First-principles data

orthorhombic Ga2In2P3Sb (Cmm2, No. 35)
functional: HISS+SOC
computed E_g^dir: 0.937 eV

VAu5 (P2/m)
functional: HSE06
cell volume per atom: 17.4 A^3/atom

tetragonal GeS2 (I-42d)
functional: rev-vdW-DF2
cell volume per atom: 23.3 A^3/atom
experiment: volume = 22.88 Å³/atom (diffraction)

tetragonal CdSb2Sn (I-42d, No. 122)
functional: PBEsol
wavenumber of the lowest-lying optical phonon at the Brillouin zone centre (negative if imaginary): 31.20 cm⁻¹

tetragonal BGa3N2P2 (P-4m2, No. 115), fixed Al3BN2P2 cell
functional: HSE06
remark: without LO-TO splitting
maximum zone-center phonon frequency (no LO-TO splitting): 767 cm⁻¹

rhombohedral Ge4SiSn3 (R3m, No. 160)
functional: r2SCAN
lattice parameter a: 4.223 Å
c: 41.90 Å
ρ_calc: 5.193 g/cc
⟨d_NN⟩: 2.551 Å

HgAlSeI (P3m1)
functional: r2SCAN
cell volume per atom: 32.8 A^3/atom

tetragonal HfNV2 (P4/nmm, No. 129)
functional: rSCAN
remark: doubtful: it includes the strain energy of another functional's geometry
formation energy: -1.03 eV/atom

tetragonal Rh3Ru (P4/mmm, No. 123)
functional: PET-OMat-S (machine-learned potential)
remark: without LO-TO splitting
maximum zone-center phonon frequency (no LO-TO splitting): 215 cm⁻¹

trigonal HfS3Se5Sn3 (P3m1, No. 156), [11-20] axis strained uniaxially by +1.5%
functional: SCAN
computed VBM–CBM gap: 0.70 eV

rhombohedral CdPb4STe4 (R3m, No. 160), +2.4% shear deformation between [11-20] and [1-100]
functional: HSE12s+SOC
computed VBM–CBM gap: 0.48 eV

monoclinic O5Pt2SSi2 (Cm, No. 8)
functional: PBEsol
remark: doubtful: it includes the strain energy of another functional's geometry
mixing energy relative to PtSiS3 and PtSiO3 in the C2/m structure: 134.4 meV/atom

orthorhombic C2CoSc (Amm2, No. 38)
functional: PBEsol
v_L (polycrystal): 8.055 km/s
polycrystalline transverse sound velocity: 4.510 km/s
elastic-constant Debye temperature T_D: 689.2 K

orthorhombic iron tetrafluoride (Cmmm, No. 65), [100] axis strained uniaxially by +0.75%
functional: r2SCAN+rVV10
remark: not the ground state
total magnetic moment per atom: 0.00 μ_B/atom

tetragonal Hf4RhZn (P4/mmm, No. 123), +2% biaxial strain parallel to (001)
functional: HSE06
cell volume per atom: 19.7 A^3/atom

cubic OTe3Zn4 (P-43m, No. 215), +1.5% biaxial strain parallel to (001)
functional: r2SCAN+SOC
remark: doubtful
D(E) averaged from about 0.2 eV below to about 0.2 eV above E_F: 0.144 states/eV per atom